Computed values

At the DFT-HSE06 level, Sc6Se3Te2O (C2/m) shows a ΔH_f of -1.67 eV per atom. At the DFT-HSE06 level, Rb2PbF2Cl2 (I4/mmm, no. 139) shows a calculated E_g^dir of 4.500 eV. According to r2SCAN50, Ba2Ag5LaSe5S (Cm) (+1% biaxial strain in the (010) plane) has a calculated band gap of 4.38 eV. At the PET-MAD-S 1.6 (machine-learned potential) level, BaZnAl3 (I-4m2, no. 119) shows a ΔH_f of -0.25 eV per atom. According to DFT-HSE06, 2H-MoTe2 (P63/mmc) (remark: doubtful: it includes the strain energy of another functional's geometry) has a ΔH_f of -0.33 eV per atom. Measurements on MoTe2 (P21/m) find a formation enthalpy of -84 kJ/mol (powder, 298.15 K, quoted from O'Hare and Hope). At the PET-OMat-S (machine-learned potential) level, B2Al4AsSb5 (P3m1, no. 156) shows a Voigt–Reuss–Hill shear modulus of 33.27 GPa, an E_Hill of 84.06 GPa, a c11 of 100.3 GPa, a c12 of 33.07 GPa, a c13 of 34.43 GPa and a c33 of 132.3 GPa. At the DFT-r2SCAN level, Fe3GaSi2 (P6/mmm) (+0.8% biaxial strain in the (0001) plane) shows a cell volume per atom of 13.7 Å³/atom. At the evGW@r2SCAN level, K2GeCl6 (I4/m) (+4.5% shear strain between [100] and [001]) shows a calculated E_g^dir of 5.710 eV. According to LAK, Fe2Al (P-3m1) has a net spin moment of 1.67 μ_B/atom. According to DFT-r2SCAN, Na2Ga2OSe3 (C2, no. 5) (+0.5% uniaxial strain along [010]) has a lattice parameter a of 10.40 Å, a lattice constant b of 6.417 Å, a unit-cell parameter c of 6.155 Å, a density of 4.079 g/cc, a mean nearest-neighbor separation of 2.200 Å and a minimum distance from Se to its nearest neighbors of 2.395 Å. At the DFT-PBEsol level, Ca2V2O7 (C2/m, no. 12) (remark: doubtful) shows a harmonic mean of the directional hole effective masses of 3.831 m0. According to PET-OMAD-S (machine-learned potential), BeScAlSe4 (I-4, no. 82) has a ΔH_f of -0.99 eV per atom. According to DFT-r2SCAN, rutile-type ZrO2 (P4_2/mnm, no. 136) (at 4 GPa) has a calculated band gap of 4.16 eV. Experiment gives ZrO2 (phase not stated) at ambient pressure a band gap of 5.8 eV. According to DFT-r2SCAN, V2MoN3 (R32) has a ΔH_f of -1.11 eV per atom. At the PBEsol+SOC level, YMnFeGe2 (I-4m2, no. 119) (remark: doubtful: the result may owe much to the strain of another method's geometry) shows a maximum local spin moment of 2.553 Bohr magnetons. At the DFT (LDA) level, beta-PbO2 (P42/mnm) (+1.5% uniaxial strain along [100], other dimensions held) shows a strain energy per atom of 1.356 meV atom⁻¹ and a uniaxial stress σ (positive in tension) of 2.432 GPa. According to MACE-MPA-0 (machine-learned potential), Nb2Mn (I4/mcm, no. 140) (remark: without LO-TO splitting) has a highest Γ-point phonon frequency of 249 cm^-1. At the SG4 level, Rb3CuI2 (Immm, no. 71) (+1% biaxial strain in the (001) plane) shows a lowest zone-center optical phonon frequency (negative if imaginary) of 34.45 cm^-1. At the DFT-r2SCAN level, NiAs-type PdTe (+1.2% biaxial strain in the (10-10) plane) shows a DOS near E_F (about ±0.2 eV) of 0.516 states/eV per atom, a ⟨v_F⟩ of 5.695 10⁵ m/s, a directionally averaged bare plasma frequency of 5.613 eV, a ⟨ρλ⟩ (orientational average) of 11.11 10⁻¹⁶ Ω m², a strain energy per atom of 1.807 meV atom⁻¹ and a half-trace of the in-plane stress tensor (compression negative) of 1.116 GPa. At the PET-OMAD-S (machine-learned potential) level, pyrite-type SnO2 (Pa-3) shows a K_0 of 203 GPa. Experiment gives SnO2 (Pa-3) a bulk modulus of 252 GPa (powder, multi-anvil X-ray diffraction). At the PBEsol+DMFT level, CuSiSO2 (Pmc2_1, no. 26) (at 1 GPa) shows a largest paramagnetic-state d-shell local moment at long times of 0.052 Bohr magnetons, a maximum short-time (τ = 0) d-shell moment of 0.403 Bohr magnetons and a quasiparticle mass enhancement factor m*/m_b of 1.028. According to rVV10, Li2YScI8 (C2/m, no. 12) (remark: doubtful) has a m_e* of 1.00 m0. According to Stillinger-Weber (force field), ordered Hg0.125Zn0.875Te (P3m1, no. 156) has a Voigt–Reuss–Hill shear modulus of 19.09 GPa, an E_Hill of 50.80 GPa, a c11 of 77.97 GPa, a c12 of 38.13 GPa, a c13 of 34.95 GPa and a c33 of 78.11 GPa. At the AM05 level, ScZrMn4 (F-43m, no. 216) shows a DOS near E_F (about ±0.2 eV) of 1.263 states/eV per atom, a DOS spin polarization near E_F of 40.37 % and a maximum local spin moment of 0.513 Bohr magnetons.